DFT results

With r2SCAN, we obtain for calcium metaniobate (C2/m, monoclinic) an atomic volume of 14 Å³/atom. In the lab, CaNb2O6 (Pbcn) shows a volume of 12.41 Å³/atom (diffraction).
With SevenNet-0 (machine-learned potential), we obtain for NbPd<sub>2</sub>Al (P4/mmm, tetragonal) a C<sub>44</sub> of 42.27 GPa, a Voigt-Reuss-Hill Poisson ratio ν<sub>VRH</sub> of 0.408, a v<sub>L</sub> (polycrystal) of 4.429 km s⁻¹, a polycrystalline shear wave velocity of 1.742 km s⁻¹ and a Θ<sub>D</sub> (elastic) of 235.0 K.
With PBEsol, we obtain for CaBi<sub>2</sub>S<sub>4</sub> (Cmcm, orthorhombic) a Θ<sub>D</sub> (elastic) of 241.4 K.
Calculations on BaBi<sub>2</sub>ZrO<sub>6</sub> (R-3, rhombohedral) with MACE-MPA-0 (machine-learned potential) yield a K<sub>0</sub> of 60 GPa.
Calculations on Ca<sub>2</sub>MgNSb (P4/mmm, tetragonal) with HSE06 yield an atomic volume of 21 Å³/atom.
Calculations on Pd<sub>2</sub>MgCu<sub>3</sub> (P4/mmm, tetragonal) with BEEF-vdW yield a calculated E<sub>gap</sub> of 0.0 eV.
With MACE-MPA-0 (machine-learned potential), we obtain for CsRbK<sub>2</sub>MgAs<sub>2</sub> (R3m, rhombohedral) a shear modulus (VRH average) of 5.25 GPa, a VRH-averaged elastic modulus E of 13.81 GPa, a C<sub>11</sub> of 20.34 GPa, a C<sub>12</sub> of 8.24 GPa, a C<sub>13</sub> of 9.11 GPa and a C<sub>33</sub> of 19.37 GPa.
Calculations on Ga2At3 (I41/amd) (+1.5% biaxial strain in the (110) plane) with r2SCAN yield an atomic volume of 38 Å³/atom.
With r2SCAN, we obtain for BeZn<sub>3</sub>S<sub>4</sub> (P-43m, cubic) (+0.8% strain applied along the [001] axis) a static ε<sub>r</sub> of 8.
Calculations on NbO (Pm-3m) (+0.5% uniaxial strain along [111]) with PBEsol yield a mean density of states in a window of roughly ±0.2 eV centred on E<sub>F</sub> of 0.375 states/eV per atom, an orientationally averaged unscreened plasma frequency of 5.535 eV, a Drude ħω_p (ab-plane component) of 5.537 eV, a c-axis unscreened plasma energy of 5.532 eV, a product of resistivity and electron mean free path, averaged over directions of 10.17 10⁻¹⁶ Ω m² and an in-plane ρ<sub>0</sub> × λ (⊥ c) of 10.16 10⁻¹⁶ Ω m².
With r2SCAN, we obtain for Sr<sub>2</sub>N<sub>2</sub>Cl (C2/c, monoclinic) ((001) plane strained biaxially by -1%) a mean density of states in a window of roughly ±0.2 eV centred on E<sub>F</sub> of 0.426 states/eV per atom, a strain energy of 1.179 meV per atom and a half-trace of the in-plane stress tensor (compression negative) of -0.943 GPa.
Calculations on BiAlO<sub>3</sub> (R3c, rhombohedral) (cell parameters taken from InAlO<sub>3</sub>) with CAM-B3LYP+SOC yield a calculated E<sub>gap</sub> of 6.2 eV.
Calculations on strontium zincate (P3<sub>1</sub>21, trigonal) with PBEsol yield an atomic volume of 15 Å³/atom. When SrZnO2 (Pnma) is measured, the volume is 13.90 Å³/atom (diffraction).
With EAM (force field), we obtain for Ta<sub>3</sub>Ni<sub>2</sub> (I4/mmm, tetragonal) a C<sub>44</sub> of 58.81 GPa and a Voigt-Reuss-Hill Poisson ratio ν<sub>VRH</sub> of 0.392.
Calculations on Y<sub>2</sub>SiAlC (P4/mmm, tetragonal) (cell parameters taken from Y<sub>2</sub>GaAlC) with vdW-DF2 yield a calculated E<sub>gap</sub> of 0.0 eV.
With MACE-MPA-0 (machine-learned potential), we obtain for Ce2NBi (P4/nmm) (remark: without LO-TO splitting) a maximum zone-center phonon frequency (no LO-TO splitting) of 378 1/cm.